Compound; Space group; Case; Theory; Remark; Largest single-site spin moment (m_max) [Bohr magnetons]; measured
Mg2MnI6; P-31m, #162; -; r2SCAN; -; 4.631; -
CoAl2TeO8(100) slab; Cmmm, #65; 9.2 Å thick; HSE06; -; 2.533; -
CoO2; -; Ru_Co center in a sheet, 1 out of 12; r2SCAN; doubtful: differences from other cells or methods may come from unequal k-meshes, smearings or other settings; 1.727; -
CsErS2; R-3m, #166; -; PBEsol; -; 2.782; -
Ba3PbV2O8; Amm2, #38; -; r2SCAN; -; 0.888; -
Rb2K2RhO4; C2/m, #12; -; LDA; -; 1.506; -
K4Na2AsBi; P-6m2, #187; Sn_Bi center, 1 out of 4; mBEEF; -; 0.323; -
SrGd2O4; Fd-3m, #227; -; r2SCAN; -; 6.921; SrGd2O4 (Pnma): ordered moment 6.8 μB (for Gd, 1.6 K, powder neutron diffraction)